Relaxed structures from a DFT study of Mn on Mg's site in MgAl2O4 (Fd-3m)

They can include metastable forms and reference structures, such as a clean host or a free molecule. Learned potentials proposed many of the starting structures, and made any amorphous part.

A periodic cell (Al52Mg25MnO104, charge +3, atomic moments summing to 1.9 μB), relaxed in r2SCAN:
182
Lattice="12.1271 4.0424 0 4.0424 0 12.1271 0 -12.1271 4.0424" pbc="T T T"
Mg 9.121 1.013 1.004
O 10.028 -2.174 1.935
O 1.905 -2.139 1.897
O 4.162 0.106 1.904
O 12.244 0.073 1.903
Al 2.035 -4.08 2.026
Al 8.109 -2.041 2.038
Al 6.117 -0.022 2.03
Al 12.145 1.916 2.002
O 3.928 -4.159 2.13
O 6.192 -1.918 2.13
O 8.017 -0.118 2.131
O 10.281 2.191 2.093
Mg 7.042 -5.053 3.031
Mg 3.038 -1.022 3.039
Mg 11.113 -1.016 3.034
O 6.158 -8.208 3.94
O 3.925 -5.954 3.939
O 2.127 -4.14 3.927
O 7.999 -1.915 3.938
O 6.196 -0.106 3.923
O 12.058 2.19 3.87
Al 8.052 -8.09 4.035
Al 2.033 -6.033 4.044
O 10.28 -4.216 3.975
Al 4.05 -4.037 4.044
Al 6.077 -2.025 4.046
Al 8.113 0.002 4.035
Al 10.126 2.033 4.033
Al 10.007 -6.079 4.065
O 12.15 -6.088 4.063
Al 12.145 -3.947 4.066
O 4.159 -2.126 4.147
O 10.032 0.139 4.137
O 8.234 1.929 4.124
O 4.156 -10.236 4.161
O 1.904 -7.979 4.169
O 9.999 -7.965 4.164
O 8.162 -6.173 4.16
O 5.953 -3.929 4.156
O 12.242 -2.105 4.166
O 1.898 0.116 4.154
Mg 5.048 0.998 5.03
Mn 1.014 -11.124 5.052
Mg 5.037 -7.082 5.056
Mg 9.105 -3.046 5.061
Mg 13.139 1.025 5.052
O 5.957 -2.126 5.95
O 8.219 0.128 5.933
O 10.024 1.938 5.93
O 5.987 -10.231 5.951
O 2.003 -10.133 6.045
Al 4.143 -10.132 6.049
O 12.148 -8.069 6.044
O 8.166 -7.969 5.953
O 9.994 -6.177 5.954
O 1.907 -6.144 5.96
O 4.149 -3.925 5.951
O 12.241 -3.932 5.956
O 3.871 -8.263 6.137
Al 10.008 -8.068 6.05
Al 2.004 -7.988 6.055
Al 8.045 -6.049 6.081
Al 6.054 -4.033 6.067
Al 4.047 -2.025 6.057
Al 12.113 -1.984 6.085
Al 10.116 0.017 6.065
Al 14.15 4.028 6.1
O 6.152 -5.954 6.177
O 7.972 -4.151 6.184
O 2.129 -1.906 6.179
O 10.213 -1.905 6.175
O 3.925 -0.108 6.161
O 12.018 -0.091 6.18
Mg 7.097 -1.008 7.035
Mg 7.077 -9.101 7.081
Mg 3.036 -5.024 7.081
Mg 11.096 -5.034 7.099
O 3.87 -10.041 7.912
O 2.091 -8.261 7.918
O 10.276 -8.159 7.915
O 7.966 -5.959 7.981
O 6.162 -4.153 7.984
O 3.938 -1.908 7.974
O 12.011 -1.91 7.982
O 10.21 -0.101 7.981
Al 4.028 -8.102 8.068
Al 6.044 -6.069 8.078
Al 8.067 -4.035 8.101
Al 10.094 -2.006 8.098
Al 4.042 -0.016 8.054
Al 12.127 0.007 8.1
Al 14.15 2.011 8.097
Al 2.001 -10.125 8.186
Al 12.14 -8.07 8.187
O 5.922 -7.997 8.163
O 4.122 -6.205 8.171
O 12.237 -6.18 8.202
O 9.978 -3.917 8.216
O 8.173 -2.109 8.221
O 5.961 0.108 8.156
O 14.039 0.108 8.205
O 12.244 1.912 8.209
Mg 9.106 -7.073 9.09
Mg 5.048 -3.027 9.105
Mg 13.133 -3.043 9.088
Mg 9.088 1.013 9.106
O 4.131 -8.01 9.96
O 12.234 -7.973 10.031
O 5.932 -6.201 9.975
O 14.028 -6.181 10.028
O 8.17 -3.913 10.022
O 9.974 -2.112 10.025
Al 6.057 0.011 10
O 4.17 0.112 9.996
O 12.245 0.104 10.008
O 14.048 1.902 10.008
Al 8.102 -10.096 10.086
Al 6.059 -8.098 10.082
Al 4.029 -6.09 10.093
Al 12.109 -6.053 10.149
Al 10.097 -4.033 10.127
Al 8.076 -2.015 10.118
Al 14.149 -0.016 10.109
Al 12.137 2.014 10.108
O 6.179 -10.003 10.178
O 7.975 -8.195 10.196
O 10.211 -5.95 10.223
O 3.938 -4.174 10.215
O 12.02 -4.153 10.229
O 14.256 -1.938 10.219
O 10.22 2.122 10.225
O 6.14 -1.856 10.274
O 7.92 -0.08 10.277
Mg 3.033 -9.095 11.117
Mg 7.068 -5.099 11.098
Mg 11.16 -1.037 11.126
Mg 15.155 3.022 11.112
Mg 11.114 -9.103 11.152
O 7.978 -10.003 12.001
O 6.166 -8.21 11.999
O 14.267 -8.194 12.036
O 3.937 -5.998 12.015
O 12.015 -5.958 12.043
O 10.213 -4.15 12.032
O 14.27 -0.135 12.028
O 12.033 2.136 12.025
Al 6.082 -10.104 12.078
Al 8.085 -8.087 12.118
Al 10.095 -6.067 12.14
Al 4.037 -4.098 12.111
Al 6.051 -2.133 12.136
Al 14.159 -2.052 12.135
O 7.918 -1.859 12.054
O 6.047 0.011 12.148
Al 8.193 0.003 12.143
Al 10.14 2.019 12.117
O 4.164 -10.225 12.208
O 9.99 -7.977 12.241
O 8.186 -6.184 12.238
Al 12.129 -4.056 12.15
O 5.953 -3.978 12.234
O 4.163 -2.145 12.24
O 10.039 0.1 12.241
O 14.058 -3.97 12.272
O 12.261 -2.159 12.262
Mg 5.062 -7.104 13.146
Mg 9.088 -3.028 13.146
Mg 13.143 -7.078 13.159
O 5.955 -10.229 14.033
O 8.186 -7.986 14.035
O 9.986 -6.184 14.045
Al 4.066 -10.128 14.052
Al 10.097 -8.091 14.144
Al 8.086 -6.076 14.148
O 12.265 -3.964 14.072
Al 14.162 -4.066 14.166
O 3.974 -8.264 14.325
O 12.015 -8.195 14.27
O 6.168 -5.973 14.27
O 14.324 -5.997 14.325
Mg 7.083 -9.093 15.157

A periodic cell (Al52Mg25MnO104, charge +1, atomic moments summing to 3.8 μB), relaxed in r2SCAN:
182
Lattice="12.1271 4.0424 0 4.0424 0 12.1271 0 -12.1271 4.0424" pbc="T T T"
Mg 9.107 1.023 1.013
O 1.906 -2.102 1.906
O 10.012 -2.142 1.922
O 4.167 0.108 1.909
O 12.238 0.119 1.91
Al 2.023 -4.042 2.026
Al 8.096 -2.023 2.026
Al 6.085 -0.004 2.023
Al 12.131 2.01 2.018
O 3.926 -4.143 2.129
O 6.184 -1.909 2.13
O 7.993 -0.108 2.133
O 10.239 2.167 2.122
Mg 7.062 -5.047 3.028
Mg 3.039 -1 3.04
Mg 11.123 -1.008 3.033
O 6.168 -8.192 3.935
O 12.01 -6.054 3.924
O 3.926 -5.955 3.934
O 10.241 -4.181 3.942
O 2.122 -4.144 3.931
O 7.987 -1.91 3.933
O 6.185 -0.107 3.931
O 12.028 2.169 3.91
Al 8.071 -8.084 4.04
Al 2.024 -6.056 4.039
Al 10.065 -6.078 4.038
Al 4.04 -4.039 4.042
Al 12.131 -4.023 4.046
Al 6.07 -2.019 4.043
Al 8.097 0.004 4.042
Al 10.109 2.034 4.044
O 10.012 0.124 4.145
O 8.207 1.919 4.146
O 4.165 -10.208 4.159
O 1.906 -7.999 4.16
O 9.984 -7.974 4.157
O 8.178 -6.169 4.151
O 5.949 -3.928 4.152
O 4.154 -2.127 4.151
O 12.24 -2.135 4.155
O 1.905 0.112 4.164
Mg 13.132 1.026 5.048
Mn 1.013 -11.108 5.053
Mg 5.044 -7.077 5.057
Mg 9.101 -3.041 5.051
Mg 5.061 1.006 5.054
O 12.244 -3.957 5.948
O 8.205 0.116 5.947
O 10.007 1.92 5.95
O 5.971 -10.217 5.957
O 8.179 -7.966 5.956
O 1.91 -6.176 5.952
O 9.983 -6.162 5.951
O 4.148 -3.927 5.95
O 5.952 -2.127 5.951
Al 4.084 -10.121 6.071
Al 2.019 -8.065 6.062
Al 10.066 -8.06 6.069
Al 8.068 -6.052 6.067
Al 6.058 -4.035 6.064
Al 4.041 -2.019 6.062
Al 12.124 -2.016 6.069
Al 10.113 0.005 6.06
Al 14.146 4.041 6.077
O 2.142 -10.09 6.184
O 3.911 -8.221 6.166
O 12.01 -8.091 6.181
O 6.162 -5.948 6.176
O 7.97 -4.146 6.176
O 2.127 -1.907 6.174
O 10.219 -1.914 6.169
O 3.93 -0.108 6.168
O 12.023 -0.108 6.169
Mg 7.075 -9.091 7.082
Mg 11.105 -5.051 7.085
Mg 3.03 -5.044 7.072
Mg 7.083 -1.008 7.06
O 3.931 -10.003 7.975
O 2.121 -8.22 7.955
O 10.217 -8.178 7.973
O 7.968 -5.946 7.977
O 6.166 -4.145 7.978
O 3.934 -1.91 7.973
O 12.02 -1.916 7.973
O 10.22 -0.108 7.97
Al 2.026 -10.119 8.126
Al 4.042 -8.088 8.086
Al 12.121 -8.058 8.125
Al 6.055 -6.058 8.085
Al 8.076 -4.033 8.09
Al 10.104 -2.015 8.086
Al 4.043 -0.006 8.071
Al 12.131 0.001 8.085
Al 14.149 2.021 8.085
O 5.946 -7.973 8.189
O 4.14 -6.178 8.188
O 12.239 -6.16 8.208
O 9.99 -3.924 8.201
O 8.19 -2.121 8.2
O 5.959 0.114 8.176
O 14.04 0.112 8.197
O 12.238 1.912 8.197
Mg 9.091 -7.061 9.1
Mg 5.055 -3.019 9.102
Mg 13.143 -3.034 9.093
Mg 9.101 1.016 9.088
O 4.145 -7.976 9.99
O 12.232 -7.965 10.013
O 5.948 -6.172 9.993
O 14.036 -6.171 10.012
O 8.185 -3.917 10.005
O 9.993 -2.121 10.003
O 4.159 0.106 9.983
O 12.241 0.112 9.996
O 14.039 1.913 9.997
Al 8.092 -10.1 10.101
Al 6.061 -8.081 10.1
Al 4.041 -6.063 10.104
Al 12.121 -6.05 10.121
Al 10.102 -4.031 10.113
Al 8.087 -2.008 10.106
Al 6.071 0.021 10.065
Al 14.149 0.001 10.107
Al 12.127 2.024 10.105
O 6.178 -9.991 10.206
O 7.974 -8.19 10.211
O 10.212 -5.941 10.219
O 3.936 -4.148 10.219
O 12.019 -4.142 10.222
O 6.165 -1.878 10.239
O 14.26 -1.912 10.219
O 7.975 -0.095 10.219
O 10.215 2.134 10.215
Mg 3.033 -9.09 11.117
Mg 11.114 -9.092 11.129
Mg 7.069 -5.053 11.116
Mg 11.131 -1.012 11.118
Mg 15.152 3.042 11.11
O 7.978 -9.991 12.011
O 6.169 -8.194 12.01
O 14.258 -8.193 12.021
O 3.936 -5.954 12.02
O 12.013 -5.944 12.024
O 10.214 -4.141 12.023
O 7.954 -1.877 12.028
O 14.264 -0.106 12.023
O 6.181 -0.009 12.011
O 12.022 2.136 12.02
Al 6.069 -10.099 12.11
Al 8.083 -8.079 12.123
Al 10.099 -6.055 12.13
Al 4.041 -4.043 12.124
Al 12.128 -4.036 12.135
Al 6.062 -2.035 12.13
Al 14.154 -2.022 12.133
Al 8.126 0.021 12.124
O 4.154 -10.218 12.222
O 9.992 -7.967 12.238
O 8.188 -6.169 12.238
O 5.952 -3.926 12.241
O 14.047 -3.935 12.245
O 4.159 -2.102 12.243
O 12.248 -2.13 12.245
O 10.015 0.115 12.237
Mg 5.05 -7.085 13.141
Mg 13.131 -7.074 13.135
Mg 9.09 -3.017 13.139
O 5.952 -10.209 14.026
O 8.191 -7.97 14.035
O 9.988 -6.17 14.039
O 12.245 -3.935 14.048
Al 4.04 -10.124 14.108
Al 10.103 -8.081 14.147
Al 8.08 -6.059 14.147
Al 14.15 -4.05 14.149
O 3.944 -8.225 14.282
O 12.015 -8.191 14.26
O 6.164 -5.955 14.26
O 14.263 -5.962 14.261
Mg 7.083 -9.099 15.152
Al 10.12 -10.099 16.167

A periodic cell (Al52Mg25MnO104, atomic moments summing to 4.7 μB), relaxed in r2SCAN:
182
Lattice="12.1271 4.0424 0 4.0424 0 12.1271 0 -12.1271 4.0424" pbc="T T T"
Mg 9.091 1.008 1.008
O 1.91 -2.132 1.909
O 9.992 -2.127 1.908
O 4.154 0.112 1.908
O 12.236 0.105 1.91
Al 2.021 -4.043 2.021
Al 8.082 -2.019 2.02
Al 6.064 0.001 2.021
Al 12.121 2.009 2.026
O 3.932 -4.152 2.13
O 6.171 -1.91 2.13
O 7.973 -0.11 2.132
O 10.206 2.123 2.135
Mg 7.071 -5.049 3.028
Mg 3.027 -1.005 3.027
Mg 11.111 -1.009 3.032
O 6.172 -8.195 3.931
O 3.932 -5.952 3.932
O 11.987 -5.923 3.902
O 2.131 -4.152 3.931
O 10.206 -4.142 3.926
O 7.972 -1.911 3.931
O 6.172 -0.109 3.932
O 12.012 2.122 3.941
Al 8.082 -8.084 4.04
Al 2.022 -6.061 4.041
Al 10.091 -6.057 4.035
Al 4.041 -4.04 4.041
Al 12.121 -4.027 4.036
Al 6.061 -2.019 4.041
Al 8.082 -0.001 4.044
Al 10.101 2.018 4.046
O 4.154 -10.216 4.153
O 1.91 -7.972 4.153
O 9.993 -7.972 4.152
O 8.188 -6.172 4.15
O 5.952 -3.931 4.15
O 4.15 -2.129 4.15
O 12.237 -2.125 4.152
O 1.91 0.112 4.155
O 9.993 0.108 4.155
O 8.191 1.91 4.156
Mn 1.011 -11.115 5.053
Mg 5.056 -7.07 5.05
Mg 9.092 -3.027 5.053
Mg 5.056 1.01 5.057
Mg 13.14 1.008 5.056
O 5.959 -10.215 5.953
O 8.188 -7.974 5.952
O 1.912 -6.167 5.954
O 9.993 -6.174 5.95
O 4.151 -3.93 5.952
O 12.238 -3.929 5.951
O 5.952 -2.13 5.952
O 8.193 0.109 5.955
O 9.993 1.91 5.958
Al 4.056 -10.1 6.068
Al 2.027 -8.07 6.069
Al 10.092 -8.09 6.068
Al 8.083 -6.062 6.062
Al 6.063 -4.04 6.062
Al 4.041 -2.02 6.062
Al 12.127 -2.019 6.064
Al 2.021 0 6.065
Al 10.105 0 6.065
O 2.16 -9.966 6.203
O 3.942 -8.184 6.178
O 11.988 -8.223 6.203
O 6.173 -5.951 6.173
O 7.975 -4.151 6.171
O 2.13 -1.91 6.174
O 10.217 -1.911 6.172
O 3.932 -0.109 6.174
O 12.018 -0.109 6.175
Mg 7.074 -9.095 7.079
Mg 11.122 -5.058 7.068
Mg 3.034 -5.05 7.076
Mg 7.075 -1.013 7.073
O 3.942 -9.99 7.984
O 2.136 -8.184 7.984
O 10.205 -8.199 7.983
O 7.975 -5.953 7.973
O 6.175 -4.151 7.973
O 3.932 -1.91 7.974
O 12.019 -1.91 7.974
O 10.217 -0.111 7.975
Al 2.026 -10.1 8.098
Al 4.047 -8.079 8.089
Al 12.121 -8.09 8.098
Al 6.065 -6.06 8.085
Al 8.088 -4.044 8.08
Al 10.109 -2.023 8.082
Al 4.041 0 8.083
Al 12.128 0.002 8.085
Al 14.149 2.024 8.086
O 5.957 -7.97 8.198
O 4.155 -6.168 8.197
O 12.238 -6.175 8.197
O 10 -3.935 8.19
O 8.198 -2.134 8.19
O 5.954 0.111 8.189
O 14.04 0.113 8.195
O 12.237 1.913 8.196
Mg 9.091 -7.072 9.098
Mg 5.052 -3.034 9.091
Mg 13.136 -3.027 9.099
Mg 9.099 1.013 9.091
O 4.154 -7.97 9.999
O 12.236 -7.975 10.002
O 5.955 -6.17 9.997
O 14.038 -6.172 10.002
O 8.198 -3.936 9.991
O 10 -2.135 9.992
O 4.153 0.112 9.993
O 12.238 0.113 9.996
O 14.04 1.915 9.997
Al 8.083 -10.105 10.108
Al 6.064 -8.082 10.108
Al 4.043 -6.06 10.106
Al 12.126 -6.063 10.107
Al 10.108 -4.045 10.102
Al 8.09 -2.025 10.1
Al 6.069 -0.004 10.092
Al 14.149 0.004 10.106
Al 12.128 2.024 10.106
O 6.173 -9.994 10.218
O 7.975 -8.193 10.219
O 10.215 -5.955 10.215
O 12.017 -4.153 10.214
O 3.933 -4.149 10.216
O 6.179 -1.919 10.205
O 14.258 -1.907 10.216
O 7.985 -0.114 10.206
O 10.216 2.132 10.215
Mg 3.031 -9.089 11.116
Mg 11.114 -9.097 11.118
Mg 7.078 -5.052 11.115
Mg 11.117 -1.011 11.112
Mg 15.164 3.037 11.121
O 7.974 -9.995 12.018
O 6.173 -8.193 12.018
O 14.258 -8.194 12.017
O 3.931 -5.951 12.016
O 12.015 -5.953 12.016
O 10.215 -4.153 12.015
O 7.985 -1.92 12.01
O 6.203 -0.139 11.987
O 14.258 -0.108 12.017
O 12.017 2.133 12.016
Al 6.064 -10.104 12.126
Al 8.083 -8.085 12.129
Al 10.104 -6.064 12.127
Al 4.041 -4.042 12.126
Al 12.125 -4.041 12.124
Al 6.069 -2.034 12.121
Al 14.146 -2.018 12.125
Al 8.098 -0.005 12.121
Al 10.107 2.022 12.126
O 4.152 -10.214 12.232
O 9.994 -7.975 12.238
O 8.194 -6.174 12.238
O 5.954 -3.937 12.236
O 14.035 -3.928 12.233
O 4.154 -2.132 12.238
O 12.235 -2.129 12.235
O 10.002 0.111 12.236
Mg 5.054 -7.069 13.134
Mg 13.133 -7.075 13.133
Mg 9.098 -3.035 13.138
O 5.952 -10.216 14.037
O 8.192 -7.976 14.04
O 9.995 -6.174 14.039
O 12.232 -3.929 14.034
Al 4.036 -10.1 14.134
Al 10.103 -8.085 14.149
Al 8.084 -6.064 14.149
Al 14.143 -4.037 14.143
O 3.927 -8.184 14.249
O 14.248 -5.948 14.248
O 12.016 -8.193 14.258
O 6.173 -5.952 14.258
Mg 7.069 -9.099 15.163

A periodic cell (Al52Mg25MnO104, charge +2, atomic moments summing to 2.9 μB), relaxed in r2SCAN:
182
Lattice="12.1271 4.0424 0 4.0424 0 12.1271 0 -12.1271 4.0424" pbc="T T T"
Mg 9.112 1.005 1.003
O 1.911 -2.159 1.903
O 10.014 -2.162 1.927
O 4.142 0.113 1.905
O 12.24 0.079 1.904
Al 2.031 -4.072 2.022
Al 8.097 -2.037 2.03
Al 6.092 -0.015 2.026
Al 12.142 1.948 1.998
O 3.933 -4.161 2.129
O 6.181 -1.916 2.129
O 7.997 -0.117 2.128
O 10.254 2.161 2.103
Mg 7.053 -5.057 3.033
Mg 3.032 -1.031 3.032
Mg 11.113 -1.017 3.032
O 6.161 -8.206 3.937
O 3.931 -5.954 3.935
O 2.13 -4.147 3.929
O 7.988 -1.914 3.933
O 6.183 -0.106 3.923
O 12.044 2.165 3.889
Al 8.064 -8.09 4.036
Al 2.029 -6.042 4.043
O 10.257 -4.194 3.963
Al 4.048 -4.042 4.042
Al 6.071 -2.025 4.045
Al 8.1 0.001 4.035
Al 10.12 2.023 4.03
Al 10.045 -6.071 4.065
O 12.141 -5.976 4.059
Al 12.144 -3.981 4.067
O 4.157 -2.129 4.149
O 1.904 0.118 4.137
O 10.016 0.126 4.141
O 8.22 1.924 4.13
O 4.14 -10.235 4.156
O 1.912 -7.957 4.16
O 10.007 -7.967 4.156
O 8.179 -6.175 4.159
O 5.955 -3.931 4.155
O 12.238 -2.112 4.162
Mg 5.043 1.006 5.03
Mn 1.022 -11.123 5.058
Mg 5.043 -7.078 5.054
Mg 9.101 -3.038 5.058
Mg 13.139 1.016 5.05
O 5.966 -10.226 5.947
O 8.182 -7.975 5.949
O 8.206 0.122 5.938
O 10.012 1.93 5.933
Al 4.101 -10.114 6.045
O 12.129 -8.192 6.044
Al 10.047 -8.085 6.043
O 1.907 -6.15 5.96
O 10.006 -6.185 5.954
O 4.152 -3.928 5.953
O 12.232 -3.91 5.964
O 5.957 -2.128 5.951
Al 8.094 2.026 6.048
O 2.014 -9.995 6.062
O 3.896 -8.233 6.149
Al 2.005 -8.019 6.056
Al 8.062 -6.058 6.076
Al 6.059 -4.038 6.065
Al 4.046 -2.025 6.059
Al 12.115 -1.992 6.079
Al 10.109 0.012 6.064
Al 14.151 4.034 6.083
O 6.163 -5.957 6.174
O 7.977 -4.155 6.181
O 2.13 -1.906 6.173
O 10.208 -1.902 6.176
O 3.927 -0.107 6.163
O 12.014 -0.093 6.178
Mg 7.086 -1.007 7.05
Mg 7.075 -9.101 7.071
Mg 3.034 -5.035 7.078
Mg 11.104 -5.034 7.087
O 3.878 -10.028 7.919
O 2.105 -8.231 7.943
O 10.27 -8.172 7.919
O 7.972 -5.962 7.977
O 6.168 -4.157 7.979
O 3.934 -1.908 7.975
O 12.007 -1.905 7.983
O 10.205 -0.1 7.981
Al 2 -10.11 8.143
Al 4.03 -8.093 8.07
Al 12.143 -8.084 8.145
Al 6.052 -6.072 8.079
Al 8.074 -4.04 8.096
Al 10.094 -2.009 8.094
Al 4.039 -0.01 8.065
Al 12.123 0.006 8.095
Al 14.148 2.014 8.092
O 5.932 -7.995 8.171
O 4.135 -6.195 8.177
O 12.236 -6.185 8.185
O 9.984 -3.922 8.209
O 8.178 -2.116 8.214
O 5.954 0.107 8.175
O 14.036 0.109 8.2
O 12.24 1.912 8.204
Mg 9.108 -7.082 9.085
Mg 5.047 -3.036 9.099
Mg 13.13 -3.037 9.088
Mg 9.081 1.009 9.109
O 4.138 -8.003 9.968
O 12.238 -7.978 10.009
O 5.94 -6.197 9.981
O 14.031 -6.179 10.007
O 8.179 -3.925 10.012
O 9.977 -2.119 10.016
Al 6.048 -0.005 10.042
O 4.159 0.114 10.004
O 12.24 0.105 10.004
O 14.043 1.904 10.003
Al 6.059 -8.097 10.089
Al 4.032 -6.086 10.094
Al 12.115 -6.061 10.13
Al 10.099 -4.039 10.118
Al 8.074 -2.024 10.116
Al 14.147 -0.015 10.107
Al 12.133 2.015 10.107
O 6.173 -10.004 10.19
O 7.975 -8.198 10.2
O 10.215 -5.957 10.217
O 3.933 -4.175 10.211
O 12.018 -4.158 10.221
O 6.15 -1.885 10.247
O 14.255 -1.934 10.216
O 10.216 2.123 10.223
O 7.922 -0.09 10.269
Mg 3.032 -9.099 11.115
Mg 11.117 -9.102 11.136
Mg 7.07 -5.089 11.103
Mg 11.142 -1.029 11.124
Mg 15.159 3.016 11.116
O 7.975 -10.005 12.007
O 6.168 -8.209 12.006
O 14.263 -8.192 12.028
O 3.933 -5.99 12.013
O 12.019 -5.962 12.031
O 10.215 -4.156 12.025
O 7.936 -1.883 12.041
O 14.262 -0.135 12.021
O 12.027 2.132 12.023
Al 6.076 -10.108 12.096
Al 8.086 -8.089 12.12
Al 10.1 -6.071 12.134
Al 4.038 -4.087 12.114
Al 12.129 -4.057 12.141
Al 6.046 -2.099 12.133
Al 14.153 -2.046 12.131
O 6.046 -0.115 12.125
Al 8.148 -0.006 12.144
Al 10.124 2.017 12.118
O 4.159 -10.222 12.224
O 9.993 -7.981 12.238
O 8.191 -6.184 12.236
O 5.953 -3.969 12.231
O 4.15 -2.167 12.23
O 10.015 0.101 12.24
O 14.051 -3.964 12.262
O 12.25 -2.155 12.252
Mg 5.059 -7.094 13.144
Mg 9.09 -3.035 13.14
Mg 13.147 -7.075 13.158
O 5.954 -10.232 14.046
O 8.19 -7.985 14.035
O 9.992 -6.184 14.041
Al 4.066 -10.117 14.09
Al 10.1 -8.091 14.144
Al 8.087 -6.073 14.148
O 12.256 -3.958 14.06
Al 14.16 -4.057 14.164
O 3.961 -8.24 14.304
O 12.017 -8.196 14.267
O 6.172 -5.967 14.263
O 14.315 -5.987 14.317
Mg 7.074 -9.086 15.159

A periodic cell (Al24Mg11MnO48, charge +3, net moment 2 μB), relaxed in HSE06 with forces of up to 0.13 eV/Å left:
84
Lattice="-8.0847 -4.0424 4.0424 -4.0424 4.0424 8.0847 -4.0424 8.0847 -4.0424" pbc="T T T"
Al -4.018 5.936 -2.037
O -5.883 6.213 -1.952
O -4.099 6.229 -0.178
O -5.89 8.005 -0.17
Al -2.114 1.987 0.021
O -10.137 4.064 0.044
Al -7.982 4.069 0.01
Al -6.021 6.085 -0.031
O -3.954 1.894 0.121
O -6.13 4.182 0.087
O -7.947 5.969 0.091
Mg -7.09 1.008 1.032
Mn -11.114 5.05 1.009
Mg -7.073 9.095 0.999
O -3.962 0.104 1.913
O -10.209 1.861 1.914
O -2.13 1.89 1.902
O -7.962 4.18 1.886
O -6.126 5.973 1.87
Al -2.12 0.008 2
Al -4.064 2.021 2.025
Al -6.028 4.048 2.012
O -12.079 4.067 1.987
O -10.14 6.033 1.979
Al -7.977 6.056 1.988
O -5.964 2.148 2.125
O -4.137 3.93 2.105
O -8.246 7.92 2.095
O -8.165 -0.182 2.187
Mg -5.076 -1.006 3.028
Mg -9.102 3.064 3.021
Mg -5.025 7.047 3.028
O -4.154 2.134 3.925
O -5.94 3.961 3.911
O -8.255 6.133 3.868
O -10.028 7.92 3.877
O -9.935 -0.182 3.957
Al -6.061 2.063 4.029
Al -4.036 4.033 4.008
Al -8.099 8.03 4.023
O -8.046 -2.064 4.076
Al -8.068 0.114 4.055
O -7.979 1.96 4.143
Al -12.113 4.069 4.14
Al -10.134 6.057 4.147
O -6.185 0.128 4.155
O -10.237 4.181 4.162
O -12.031 5.968 4.176
O -6.176 8.116 4.161
O -7.968 9.946 4.155
Mg -11.091 1.008 5.032
Mg -7.072 5.051 5.05
Mg -11.124 9.095 5.05
O -7.967 0.128 5.938
O -6.177 1.959 5.946
O -3.916 4.147 5.948
O -7.962 8.116 5.947
Al -6.083 0.117 6.04
O -12.035 4.183 5.991
O -10.253 5.973 5.997
Al -8.093 2.063 6.062
Al -10.11 4.047 6.096
Al -12.154 6.084 6.102
Al -6.04 8.02 6.082
O -9.998 2.148 6.159
O -8.211 3.961 6.182
O -5.89 6.118 6.232
O -14.075 6.214 6.239
O -12.293 8.005 6.233
Mg -9.094 -1.007 7.046
Mg -5.044 3.037 7.078
Mg -9.095 7.046 7.098
O -8.197 2.134 7.968
O -10.017 3.929 7.986
O -12.3 6.23 8.023
Al -10.097 2.021 8.059
Al -8.114 4.033 8.086
Al -14.16 5.938 8.105
O -10.209 0.104 8.16
O -12.001 1.895 8.168
O -6.175 4.147 8.207
Al -10.122 0.008 10.001
O -10.22 1.89 9.993
Al -12.101 1.987 10.008

A periodic cell (Al24Mg11MnO48, charge +2, net moment 3 μB), relaxed in HSE06 with forces of up to 0.18 eV/Å left:
84
Lattice="-8.0847 -4.0424 4.0424 -4.0424 4.0424 8.0847 -4.0424 8.0847 -4.0424" pbc="T T T"
Al -4.021 5.985 -2.041
O -5.913 6.191 -1.938
O -4.12 6.204 -0.156
O -5.898 7.991 -0.166
Al -2.076 2.006 0.021
O -10.132 3.938 0.017
Al -8.023 4.049 0.012
Al -6.037 6.068 -0.026
O -3.938 1.903 0.121
O -6.154 4.167 0.097
O -7.969 5.956 0.093
Mg -7.086 1.011 1.027
Mn -11.11 5.047 1.012
Mg -7.068 9.09 0.993
O -3.943 0.111 1.91
O -10.205 1.858 1.918
O -2.117 1.891 1.906
O -7.981 4.176 1.892
O -6.15 5.967 1.877
Al -2.079 -0.004 1.997
Al -4.054 2.026 2.026
O -12.106 3.938 1.991
Al -6.04 4.048 2.016
Al -8.023 6.066 1.989
O -10.122 6.164 2
O -5.959 2.15 2.124
O -4.139 3.936 2.114
O -8.222 7.94 2.104
O -8.171 -0.16 2.169
Mg -5.069 -0.995 3.027
Mg -9.098 3.04 3.025
Mg -5.033 7.053 3.026
O -4.147 2.14 3.927
O -5.945 3.959 3.917
O -8.247 6.143 3.876
O -10.018 7.94 3.901
O -9.953 -0.16 3.952
Al -6.059 2.054 4.033
Al -4.039 4.041 4.02
Al -8.094 8.047 4.028
O -8.054 -1.944 4.068
Al -8.064 0.063 4.058
O -6.173 0.145 4.149
O -7.974 1.939 4.149
Al -12.111 4.049 4.099
O -10.23 4.176 4.141
Al -10.133 6.066 4.099
O -7.976 9.941 4.146
O -12.03 5.956 4.153
O -6.173 8.137 4.158
Mg -11.095 1.011 5.037
Mg -7.072 5.061 5.05
Mg -11.129 9.09 5.054
O -7.974 0.145 5.949
O -6.176 1.94 5.946
O -7.964 8.137 5.95
Al -6.079 0.068 6.044
O -12.026 4.167 5.968
O -3.921 4.155 5.96
O -10.245 5.967 5.973
Al -8.089 2.054 6.064
Al -10.107 4.049 6.082
Al -12.148 6.068 6.085
Al -6.045 8.041 6.078
O -9.998 2.15 6.164
O -8.205 3.959 6.178
O -5.896 6.132 6.226
O -14.06 6.191 6.21
O -12.289 7.991 6.224
Mg -9.095 -0.995 7.054
Mg -5.046 3.024 7.077
Mg -9.097 7.053 7.09
O -8.195 2.14 7.975
O -10.009 3.936 7.984
O -12.279 6.204 8.003
Al -10.096 2.026 8.069
Al -8.103 4.041 8.083
Al -14.164 5.985 8.101
O -10.213 0.111 8.18
O -12.002 1.903 8.184
O -6.163 4.155 8.201
Al -10.125 -0.004 10.043
O -10.217 1.891 10.006
Al -12.101 2.005 10.046
